Crystal; Space group; Case; Theory; Remark; Result; experimental value
HgZnSSe; P3m1; V_Hg^× (next to 3 S and 1 Se), 32 atoms per supercell, pure elements as reference; PET-MAD-S 1.6+D3(BJ) (machine-learned potential); -; defect formation energy 1.82 eV; -
Hf2Zr2C3N; R-3m; -; PET-OMat-S (machine-learned potential); -; formation enthalpy -1.22 eV/atom; -
TiNbB2; Amm2; (010) face, 8.2 Å thin film; DFT (PBEsol); -; density of states within about 0.2 eV of the Fermi energy 0.719 states/eV per atom; -
RuCoPdNiSi8; Cm; -; DFT (PBE); doubtful: the cell and its end members may not have kept one structure; formation energy referenced to the Cm phases of RuCo2NiSi8 and RuPd2NiSi8 0.815 meV per atom; -
TaC; -; slab cut parallel to the (110) plane, approximately 8 Å thick, with Ti on the outermost Ta sites; DFT (PBEsol); -; workfunction 3.75 eV; -
A15 Nb3Ga; -; -; DFT (LDA); -; formation enthalpy -0.21 eV/atom; -
HfZrMn4; P6_3mc; -; SevenNet-0 (machine-learned potential); -; bulk elastic modulus 170 GPa; -
MgZn7O8; P3m1; -; PBE0; -; "calculated maximum bandgap in the neighbourhood of the Fermi energy 3.414 eV; calculated occupied-unoccupied gap 3.414 eV"; -
2H-PbI2; -; two-dimensional (2D) nanosheet, 1-layer slab; DFT (LDA); -; valence band maximum below the vacuum level 6.42 eV; -
RbF; P6_3/mmc; V_Rb^×, 32 atoms/cell; DFT (PBE); doubtful: the moment doesn't fit the electron count, so bands are partly filled on this k-mesh; "net μ_spin per cell 0.553 Bohr magnetons; largest local spin magnetic moment μ_spin 0.098 Bohr magnetons"; -
CaI2; Pnnm; (001) face, 4.5 Å thin film; DFT (r2SCAN); -; valence band maximum below the vacuum level 7.05 eV; -
Al2AsP; Pmc2_1; -; PBE+D3(BJ); -; calculated energy band gap 1.73 eV; -
AuGaAl; -; (110) film, about 11 Å thick; r²SCAN+rVV10; -; density of states within about 0.2 eV of the Fermi energy 0.291 states/eV per atom; -
CdCl2-type NiI2; -; two-dimensional (2D) nanosheet, 3L; MACE-MPA-0+D3(BJ) (machine-learned potential); not the ground state; cleaving energy 0.34 J/m^2; -
MnS; R-3m; neutral Mn vacancy, 28-atom cell, S-rich; r²SCAN+rVV10; doubtful: it includes the strain energy of another functional's geometry; defect formation energy 0.30 eV; -
BaPb3; R-3m; (0001) face, 22.9 Å thin film; DFT (r2SCAN); doubtful: it includes the strain energy of another functional's geometry; γ_surf 0.38 J/m^2; -
thortveitite (Sc2Si2O7); -; Sn_Sc, 1 of 10 replaced; DFT (PBE); -; substitutional energy 6.53 eV; -
MnAs; Pnma; (001) face, 8.9 Å thin film; DFT (PBEsol); -; "spin polarization near the Fermi level -29.29 %; largest local spin magnetic moment μ_spin 2.723 Bohr magnetons"; -
Cu2Mn2AsSb; P4mm; neutral As-on-Sb antisite, 24-atom cell, from the pure elements; SevenNet-l3i5 (machine-learned potential); -; defect formation energy -0.45 eV; -
InGa2P3; I-4m2; (100) face, 7.9 Å thin film; DFT (PBEsol); -; CBM depth below vacuum 4.18 eV; -
γ-Ni; -; (111) face, 6.0 Å thin film; MACE-MPA-0 (machine-learned potential); -; γ_surf 2.38 J/m^2; Ni (Fm-3m): mean surface energy 2.28 J/m² (crystal-vapor)
pyrite-type PtBi2; Pa-3; -; DFT (r2SCAN); -; a-axis lattice constant 6.770 Å; a = 6.702 Å (pyrite-type cubic (beta), diffraction)
ScNbSi; Fmmm; -; DFT (r2SCAN); -; "a-axis lattice constant 5.160 Å; b 8.806 Å; lattice constant c 9.314 Å"; -
GaAl3PAs3; Cm; (010) face, 10.0 Å thin film; DFT (PBE); -; calculated minimum direct band gap 1.211 eV; -
Mo3Se2S4; -; V_Se^× in a sheet, 36 atoms/cell; DFT (PBE); doubtful; valence band maximum below the vacuum level 5.57 eV; -
Cd4HgS5; R3m; (11-20) face, 4.2 Å thin film; DFT (LDA); -; valence band maximum below the vacuum level 6.09 eV; -
Cd8Zn4Se3S5Te4; P1; -; PET-MAD-S 1.6 (machine-learned potential); -; volume 27.1 A^3/atom; -
zinc-blende GaP; F-43m; (110) surface, 15.4 Å film; HSE06@PBE; -; valence band maximum below the vacuum level 5.74 eV; ionisation energy 5.95 eV ((110) face)
InGaAl2O6; Cm; V_O^× (next to 3 Al), 30 atoms per supercell, pure elements as reference; DFT (PBE); doubtful: it includes the strain energy of another functional's geometry; defect formation energy 6.23 eV; -
InAlN2; I-42d; V_N^×, 32 atoms per supercell, pure elements as reference; DFT (LDA); doubtful: it includes the strain energy of another functional's geometry; defect formation energy 3.65 eV; -
Mg3Zn2O5; R-3m; F_O (site 3 of 3), 1 of 20 replaced; DFT (PBEsol); -; "a-axis lattice constant 3.018 Å; lattice constant c 36.88 Å; ⟨d⟩ from the doped site to its 6 NNs 2.239 Å; relative change in mean atomic volume 2.139 %"; -
In2Al3Ga3As8; C2; -; PET-OMat-S (machine-learned potential); -; volume 25.1 A^3/atom; -